DFT results

1. 2H-NbSe2, Hf replacing Nb (HfNb), 1 in every 8 substituted: HSE06+D3(BJ) (remark: doubtful: the cells may differ in a second way, such as a distortion that only some of them made, so their differences needn't come from the stated change) N(E) within ~0.4 eV of EF 0.430 states/eV per atom
2. Sr2Au3Ga6 intermetallic (#157), neutral Ga interstitial (Ga(i)), 33-atom host supercell: DFT-r2SCAN N(E) within ~0.4 eV of EF 0.360 states/eV per atom
3. francium rubidium manganese fluoride (FrRbMnF5) (#47), Co replacing Mn (CoMn), 1 in every 4 substituted: r²SCAN+rVV10 net μ_spin per cell 0.000 μ_B, max. atomic spin moment ms 3.408 μ_B
4. Ta2V4RhNi (Pm): LAK N(E) within ~0.4 eV of EF 0.955 states/eV per atom
5. NiAgCu5 intermetallic (#160), (11-20) facet, 3.9-Å-thick slab: DFT-r2SCAN (remark: doubtful) N(E) within ~0.2 eV of EF 0.373 states/eV per atom, spin polarization around the Fermi energy -29.71 %
6. Cu2Sb2SeSTe2 (P2/m): MACE-MPA-0+D3(BJ) (machine-learned potential) GH 11.92 GPa, VRH Young's modulus 32.75 GPa, maximum zone-centre phonon frequency ω_max of the modelled cell 215.5 cm-1, CuSbSeTe–CuSbSTe mixing energy (R-3m endmembers as reference) -1.865 meV/atom, VRH Poisson's ratio 0.373
7. Pb4CdSTe4 (#166): DFT-r2SCAN calculated minimum direct energy gap 0.995 eV
8. barium nickel silicide (BaNiSi) (#64), (001) facet, 3.8-Å-thick slab: DFT-PBEsol E_vac − E_VBM 4.28 eV
9. δ-AuSn, Pd replacing Sn (PdSn), with 6.25% palladium: vdW-DF3-opt2 N(E) within ~0.4 eV of EF 0.376 states/eV per atom
10. Ge6SnSe8, neutral vacant Se site (VSe) (next to 2 Ge and 1 Sn) in a sheet, 30-atom host supercell: DFT (LDA) E_vac − E_VBM 5.39 eV
11. FeCo3Pt intermetallic (#11), (010) facet, 5.4-Å-thick slab: PET-OMat-S (machine-learned potential) surface formation energy 2.32 J/m2
12. gamma-TeO2, P replacing O (PO) (next to 1 Te), 1 in every 16 substituted: DFT-HSE06 (remark: doubtful) substitutional energy 4.14 eV
13. Al2AsSb (#8), Sn replacing Sb (SnSb) (site 1 of 3), 1 in every 8 substituted: DFT-r2SCAN substitutional energy 0.68 eV
14. Ta2Pd intermetallic (#129), neutral vacant Ta site (VTa) (next to 1 Pd and 13 Ta), 24-atom host supercell: DFT-PBEsol N(E) within ~0.4 eV of EF 0.788 states/eV per atom
15. Hf3C2Si (#194), Ge replacing Si (GeSi), with 25% germanium: vdW-DF3-opt2 N(E) within ~0.4 eV of EF 0.261 states/eV per atom
16. TiTa intermetallic (#129): SG4 N(E) within ~0.2 eV of EF 1.808 states/eV per atom, average electron speed at the Fermi level 3.348 10⁵ m/s
17. La2Pd6Zn intermetallic (#164), neutral vacant Pd site (VPd), 27-atom supercell, referenced to the pure elements: DFT-HSE06 (remark: doubtful: it includes the strain energy of another functional's geometry) defect formation energy 1.65 eV
18. Ti5Pt4Pd intermetallic (#123), (110) facet, 5.9-Å-thick slab: DFT-HSE06 (remark: doubtful: it includes the strain energy of another functional's geometry) surface formation energy 2.09 J/m2
19. TiV2Sn intermetallic (#131), neutral vanadium-on-Ti antisite, 32-atom host supercell: OFR2 N(E) within ~0.4 eV of EF 1.335 states/eV per atom
20. strontium nickel zinc fluoride (SrNi2ZnF8) (#65), (100) facet, 10.2-Å-thick slab: DFT-HSE06 max. atomic spin moment ms 1.805 μ_B
21. K2CdGeSe4 (I-42m): DFT-HSE06 electron band mass 0.47 m₀
22. Mg2AgGeTe4 (I-42m), Si substituting for Ge, 1 in 5: MVS N(E) within ~0.4 eV of EF 0.247 states/eV per atom
23. ScMnNi4 (F-43m), Li substituting for Ni, 1 in 16: DFT-r2SCAN substitutional energy 0.92 eV
24. orthorhombic YInO3, (001) facet, 8.2-Å-thick slab: DFT-HSE06 calculated electronic band gap 3.44 eV; vs experiment: bulk YInO3 (P63cm): band gap 3.8 eV (powder, diffuse reflectance edge)
25. barium iron oxide (BaFeO3) (#221), Co replacing Fe (CoFe), with 25% cobalt: WC N(E) within ~0.4 eV of EF 0.311 states/eV per atom, spin polarization around the Fermi energy -33.95 %, net μ_spin per cell 13.04 μ_B, max. atomic spin moment ms 2.583 μ_B
26. AgCuZnGeTe4 (I-4), Pb substituting for Ag, 1 in 4: optPBE-vdW substitutional energy 0.51 eV
27. Zr4Os (P-1): DFT (LDA) N(E) within ~0.4 eV of EF 1.113 states/eV per atom
28. lanthanum iron silicide (LaFeSi3) (#107), (100) facet, 4.1-Å-thick slab: DFT-HSE06 work function Φ 3.65 eV
29. Pb8S2TeSe5 (#139): MS1 electron band mass 0.14 m₀
30. ScTeI (Pmmn), sheet, 2 layers: r²SCAN+rVV10 E_vac − E_VBM 5.45 eV
31. TiMnCoPt intermetallic (#216), Nb replacing Ti (NbTi), 1 in every 8 substituted: DFT-r2SCAN N(E) within ~0.4 eV of EF 0.490 states/eV per atom, spin polarization around the Fermi energy 41.28 %, net μ_spin per cell 47.98 μ_B, max. atomic spin moment ms 3.885 μ_B
32. magnesium vanadium oxide (MgVO3) (#63), Si replacing Mg (Si(Mg)), 1 in every 6 substituted: DFT-PBEsol (remark: doubtful: the moment doesn't fit the electron count, so bands are partly filled on this k-mesh) net μ_spin per cell 7.486 μ_B, max. atomic spin moment ms 1.424 μ_B